cation-ordered wurtzite N₄WZn₃ by derived from first-order quasi-harmonic phonons in HSE06 (with r²SCAN's k-mesh correction) -> thermoelastic relaxation strength Δ_TE (HSE06, T = 300 K) 4.93 parts per thousand
Fe3Ni2Pd6Si2 (I-43m) by DFT (r2SCAN) -> site magnetic moment (max.) 3.25 Bohr magnetons, saturation magnetisation μ_0M_s 0.76 T, modulus of the electron spin polarization P(E_F) 37 %, ferromagnetic stabilization energy relative to the lowest competing magnetic order 123 meV per magnetic atom
Al₂Te₄Zn (I4̄2m, #121) by hybrid DFT (HSE06) -> calculated band gap 2.26 eV
Al₃B₃H₃O₁₂Y (R3, #146), wavelength: 1064 by at 1064 nm, r²SCAN carried to HSE06's gap by Miller's rule -> largest effective nonlinear optical coefficient d_eff under phase matching at 1064 nm 1.68 pm/V, nonlinear optical figure of merit d²/n³ for phase matching at 1064 nm 0.57 pm²/V², d_powder(1064 nm) 1.36 pm/V, maximum SHG coefficient d for parallel pump and harmonic polarizations at 1064 nm 1.97 pm/V
Ca2LaTaO6 (P-1) by DFT (r2SCAN) -> density 6.03 g/cm3, decomposition energy ΔE_d (compound minus competing phases) 7 meV/atom, cohesion energy 6.76 eV per atom
BBe₁₈CuSe₂₀ (P4̄2m, #111), temperature: 300 by DFT (PBEsol) -> lattice thermal conductivity along the most conductive direction at 300 K from the Boltzmann transport equation with PBEsol 45.47 W/mK, directionally averaged isotopically pure lattice thermal conductivity κ_lat at 300 K from the Boltzmann transport equation with the PBEsol functional 52.54 W/mK, 4ph share of the total scattering rate of heat-carrying phonons in a PBEsol phonon BTE calculation at 300 K 6.0 %, phonon mean free path at 50% cumulative lattice thermal conductivity at 300 K (BTE, PBEsol) 204.8 nm, lattice thermal conductivity along the a axis at 300 K from the Boltzmann transport equation with the PBEsol functional 45.47 W/mK, κ_L along b at 300 K (BTE, PBEsol) 45.47 W/mK
NaO₆ScSe₂ (P3̄, #147) by r²SCAN+rVV10 -> bulk modulus K 29 GPa
MgN₆Zr₄ (C2/m, #12) by DFT (r2SCAN) -> ΔE_f -1.73 eV per atom
CdGeSb2Te4I2 (P-3m1) by hybrid DFT (HSE06) -> calculated smallest valence-to-conduction band separation at the same k-point 1.11 eV
GaKSi₇Te₁₂ (P1, #1), temperature: 300 by DFT (r2SCAN) -> lattice contribution to the thermal conductivity at 300 K, maximized over direction (Boltzmann equation, r2SCAN functional) 0.39 W/mK, directionally averaged lattice thermal conductivity κ_l at 300 K for a monoisotopic composition (Peierls–Boltzmann equation, r2SCAN) 0.34 W/mK, τ_4ph⁻¹/τ_tot⁻¹ for heat-carrying modes (r2SCAN-BTE, T = 300 K) 27.8 %, r2SCAN BTE mean free path Λ_50 at 50% thermal conductivity accumulation at 300 K 18.0 nm, r2SCAN-BTE κ_l ∥ a at 300 K 0.31 W/mK, κ_ph(300 K) parallel to b from the Peierls–Boltzmann equation at the r²SCAN level 0.35 W/mK
Os₃PtSb₁₂Sr (R3̄, #148), temperature: 300 by DFT (r2SCAN) -> lattice contribution to the thermal conductivity at 300 K, maximized over direction (Boltzmann equation, r2SCAN functional) 5.71 W/mK, directionally averaged lattice thermal conductivity κ_l at 300 K for a monoisotopic composition (Peierls–Boltzmann equation, r2SCAN) 5.26 W/mK, four-phonon contribution to the total scattering rate of heat-carrying phonons at 300 K (r2SCAN) 12 %, r2SCAN BTE mean free path Λ_50 at 50% thermal conductivity accumulation at 300 K 81.6 nm, r2SCAN-BTE κ_l ∥ a at 300 K 4.99 W/mK, κ_ph(300 K) parallel to b from the Peierls–Boltzmann equation at the r²SCAN level 4.99 W/mK
orthorhombic perovskite CaO₃Ti by r²SCANh -> calculated band gap 3.68 eV [lab value: band gap 3.5 eV (orthorhombic perovskite)]